Calculated properties

With HSE06, we obtain for Pb [I41/amd] a cell volume per atom of 31.9 Å3/atom. Experimentally, Pb (Fm-3m) has a volume of 30.32 Å³/atom (diffraction).
With PBEsol, we obtain for Ba2Cu2BiS5 [C2/m] a Debye temperature from elastic wave velocities of 254.1 K.
Calculations on a (100) thin film of Mn2Ga5 (with a thickness of about 9 Å) with HSE06 (remark: doubtful) yield a work function of 4.06 eV.
Calculations on Cs3KTe2Cl8I4 [P-4m2] with SevenNet-l3i5 (machine-learned potential) yield a cell volume per atom of 38.7 Å3/atom.
With HSE06, we obtain for the (10-11) surface of HfCo6Si6 [P6/mmm] (11.0 Å film) a theoretical VBM–CBM gap of 0.00 eV.
With r2SCAN, we obtain for the (001) surface of RhPt2Pd8 [C2/m] (11.8 Å film) an average DOS within approximately ±0.2 eV of the Fermi level of 1.898 states/eV per atom.
With LDA, we obtain for the (110) V2Sn surface [I4/mmm] (4.6 Å thick) an average DOS within approximately ±0.2 eV of the Fermi level of 1.778 states/eV per atom.
Calculations on the (010) surface of Cd2P3I [C2/c] (9.3 Å film) with optB86b-vdW yield a conduction band minimum below the vacuum level of 4.46 eV.